- intermetallic Zr$_2$NiAl$_8$ (space group No. 123): r²SCAN a-axis lattice constant 4.096 Å, unit cell dimension c 10.78 Å, density 4.197 g/cc, average distance from each atom to its closest neighbor 2.666 Å
- rubidium tetrafluorozincate (space group No. 139), on the lattice of Rb2CdF4: r²SCAN calculated E$_g$^dir 5.949 eV
- calcium gallate (space group No. 4): r²SCAN density 4.287 g/cc, average distance from each atom to its closest neighbor 1.903 Å, a-axis lattice constant 5.251 Å, cell length b 8.806 Å, unit cell dimension c 8.193 Å, conventional unit cell angle β 95.07 deg
- Te5Se3O16 (space group Pm): r2SCAN+D3(BJ) highest Γ-point phonon frequency of the simulation cell 891.5 cm^-1
- SrNbSbO6 (space group P312): PBEsol V/N 14.5 Å³ per atom
- In$_3$Al$_3$As$_5$Sb (space group No. 8): r²SCAN a-axis lattice constant 13.93 Å, cell length b 4.223 Å, unit cell dimension c 11.96 Å, density 4.806 g/cc, average distance from each atom to its closest neighbor 2.532 Å, conventional unit cell angle β 115.2 deg
- LaTlSe$_2$ (lanthanum thallium selenide) (space group No. 166): HSE06 (remark: without LO-TO splitting) highest optical phonon frequency at Γ 154 cm^-1
- Li$_2$SnGeSe$_3$S (space group No. 8): PBEsol (remark: doubtful) directional harmonic mean hole mass ⟨1/m$_h$*⟩⁻¹ 0.600 m0
- NbPt (space group Pmma): optB88-vdW DOS within ~0.2 eV of E$_F$ 0.884 states/eV per atom, mean Fermi velocity ⟨v$_F$⟩ 3.996 10⁵ m/s
- Sc$_4$In$_3$N$_7$ (scandium indium nitride) (space group No. 160): AM05 calculated band-gap energy 0.72 eV
- Na$_2$K$_3$Br$_5$ (sodium potassium bromide) (space group No. 12): PBEsol CBM effective mass 0.35 m0
- InGa$_5$P$_5$Sb (space group No. 156): GFN1-xTB (tight binding) G$_{VRH}$ 32.07 GPa, E$_{VRH}$ 83.29 GPa, elastic modulus C$_{11}$ 112.8 GPa, elastic modulus C$_{12}$ 50.90 GPa, elastic modulus C$_{13}$ 36.99 GPa, elastic modulus C$_{33}$ 146.3 GPa
- MgHg$_2$Zn$_3$Te$_6$ (magnesium mercury zinc telluride) (space group No. 156): r²SCAN calculated E$_g$^dir 0.730 eV
- intermetallic Y$_2$CuAgSn (space group No. 38), at 6 GPa: PET-OMAD-S (machine-learned potential) (remark: without LO-TO splitting) highest optical phonon frequency at Γ 220 cm^-1
- Mg6ZrO8 (space group Fm-3m): PBEsol bulk modulus K 132 GPa
- CuGaSiSe$_4$ (space group No. 82): PET-OMAD-S (machine-learned potential) lowest Γ-point phonon frequency excluding acoustic modes (imaginary reported as negative) 71.90 cm^-1
- Ni$_3$GaSi$_2$ (nickel gallium silicide) (space group No. 191): r²SCAN electron-phonon resistivity at 300 K 11.9 micro-ohm cm
- intermetallic LiYPdPb (space group No. 216): PBEsol on HSE06 bands + SOC direction-averaged μ$_e$ at 300 K 85.52 cm²/Vs, directionally averaged hole mobility at 300 K 455.5 cm²/Vs
- ZnIn$_6$SiN$_8$ (space group No. 111): PBEsol elastic modulus C$_{44}$ 85.95 GPa, Hill-averaged Poisson ratio 0.319, v$_L$ (polycrystal) 5.893 km/s, transverse acoustic velocity v$_T$ in polycrystalline form 3.041 km/s, Debye temperature from elastic constants 419.9 K
- WO3 (space group Pm-3m), +3.6% biaxial strain in the (111) plane: PBEsol V/N 14.2 Å³ per atom; vs lab value: unstrained WO3 (P21/c): volume = 13.22 Å³/atom (diffraction)
- YRuAl2 (space group Cmcm), on the lattice of YCoAl2: optB86b-vdW DOS within ~0.2 eV of E$_F$ 0.677 states/eV per atom
- TiNb$_2$RuN$_4$ (titanium niobium ruthenium nitride) (space group No. 164): r2SCAN-L V/N 10.4 Å³ per atom
- L10 NiFe, -3% uniaxial strain along [100]: HSE06 (remark: without LO-TO splitting) highest optical phonon frequency at Γ 266 cm^-1
- Sn$_3$Si$_4$C$_3$ (space group No. 160), +1% biaxial strain in the (0001) plane: AM05 (remark: doubtful) DOS within ~0.2 eV of E$_F$ 0.169 states/eV per atom